Computed values

formula; space group; system; theory; computed E_g^dir [eV]; experiment
Na5Cl3I2; C2/m, monoclinic; (001)-plane biaxial strain: +0.5%; HSE06@PBE; 4.426; -
cubic BaZrO3; Pm-3m; +1.5% biaxial strain in the (001) plane; r2SCAN; 3.777; unstrained BaZrO3 (cubic perovskite, Pm-3m): smallest direct gap 4.86 eV (UV-visible transmittance)